Calculated properties

compound	symmetry	case	expt.	theory	remark	result
tetragonal BeO4S	-	-	-	PBE	-	static dielectric constant κ 4.4
RhW	P-6m2, no. 187	-	-	LDA	-	density of states N(E) averaged over approximately EF ± 0.2 eV 0.816 states/eV per atom; mean Fermi velocity ⟨vF⟩ 5.090 10⁵ m/s; modulus of rigidity (Hill average) 122.2 GPa; Young's modulus (Voigt–Reuss–Hill average) 326.8 GPa; elastic tensor component C11 466.2 GPa; elastic tensor component C12 304.7 GPa
CoNiSi	F-43m, no. 216	-	-	r2SCAN	-	net magnetization 0.63 Bohr magnetons per atom
C3GeSi3Sn	P3m1, no. 156	+2.4% biaxial strain in the (11-20) plane, other dimensions held	-	PBE	-	density of states N(E) averaged over approximately EF ± 0.2 eV 0.153 states/eV per atom; average in-plane normal stress (+ tensile, − compressive) 7.357 GPa
CuLu3S3Te2	P-62m, no. 189	-1.5% biaxial strain in the (10-10) plane	-	PBE	-	hole eff. mass (directional harmonic avg.) 0.612 m_0; strain energy 1.993 meV per atom; average in-plane normal stress (+ tensile, − compressive) -0.534 GPa
YSc6N7	R-3m	-	-	PET-OMat-S (machine-learned potential)	-	lowest optical phonon frequency at Γ (imaginary shown as negative) 86.58 cm^-1
orthorhombic Ba2O4Si	Pnma, no. 62	at 4 GPa	Ba2O4Si (Pnma): a = 7.507, b = 5.811, c = 10.22 Å (powder XRD, on the paper's own axes); Ba2O4Si (Pnma) at ambient pressure: density = 5.4 g/cm³	PBEsol	-	cell parameter a 7.421 Å; b-axis lattice constant 5.670 Å; lattice parameter c 10.02 Å; D_calc 5.776 g/cc; avg. NN distance rNN 1.921 Å; shortest bond length from Ba to its first coordination sphere 2.624 Å
demicheleite-(I) (BiSI)	Pnma	-4.5% uniaxial strain along [100]	-	r2SCAN+D3(BJ)	doubtful	hole eff. mass (directional harmonic avg.) 1.682 m_0
AlCuInMn	P4mm, no. 99	-	-	r2SCAN	doubtful: it includes the strain energy of another functional's geometry	heat of formation -0.10 eV atom⁻¹
Cu3Mg3P4	P-43m, no. 215	-	-	PBE	-	D_calc 3.546 g/cc; avg. NN distance rNN 2.427 Å; cell parameter a 5.661 Å; ⟨dNN⟩ (P site, 6-fold coordination) 2.471 Å
CGeSi4	Imm2, no. 44	-	-	PBEsol	-	lowest optical phonon frequency at Γ (imaginary shown as negative) 100.1 cm^-1
CSi3O8	C2/m	-	-	GW (G0W0 from PBEsol)	-	theoretical direct band gap 5.316 eV
Ge3Si3N8	P-6	+3% uniaxial strain along [1-100]	-	PBE	-	theoretical direct band gap 2.892 eV
Al2BaS6Zr	I-42m, no. 121	-	-	SevenNet-l3i5 (machine-learned potential)	-	average volume per atom 20.4 Å³ per atom
ordered Zr0.5Ti0.5Cu	P4mm, no. 99	-	-	PBEsol	-	cell parameter a 4.389 Å; lattice parameter c 9.603 Å; D_calc 7.167 g/cc; avg. NN distance rNN 2.664 Å; shortest bond length from Cu to its first coordination sphere 2.581 Å; longest Cu bond length in the first coordination shell 3.241 Å
Al2GaIn3Se4Te2	-	free-standing 2D crystal, +3% uniaxial strain along a shortest lattice vector	-	PBE+D4	-	CBM depth below vacuum 4.18 eV
4H-Ge	-	+1.5% biaxial strain in the (0001) plane	unstrained Ge (Fd-3m): volume = 22.64 Å³/atom (298 K, diffraction)	Tersoff (force field)	-	average volume per atom 23.2 Å³ per atom
tetragonal MgO6Sr2W	-	+2% biaxial strain in the (001) plane	unstrained MgO6Sr2W (I4/m): highest zone-centre phonon = 857 cm⁻¹ (powder, Raman)	LDA	without LO-TO splitting	top zone-centre optical mode 857 cm^-1
AlGa2O6Sc	R3, no. 146	-	-	PBE	-	average volume per atom 10.2 Å³ per atom
IrRh2NiAl4	Pmm2	-	-	PBE	-	density of states N(E) averaged over approximately EF ± 0.2 eV 0.420 states/eV per atom
Ag2SrSnS4	C2/m	-	-	PET-OMat-S (machine-learned potential)	-	lowest optical phonon frequency at Γ (imaginary shown as negative) 45.82 cm^-1
CuAu-ordered InGaSb2	P-4m2	+1.2% uniaxial strain along [100]	-	MACE-MPA-0 (machine-learned potential)	-	average volume per atom 33.0 Å³ per atom
BaF4Hg	R-3m, no. 166	-	-	PBEsol	doubtful	hole eff. mass (directional harmonic avg.) 2.442 m_0
ordered ZnS0.5Se0.5	P3m1, no. 156	+1.5% biaxial strain in the (0001) plane, other dimensions held	-	LDA	-	strain energy 4.567 meV per atom; average in-plane normal stress (+ tensile, − compressive) 2.566 GPa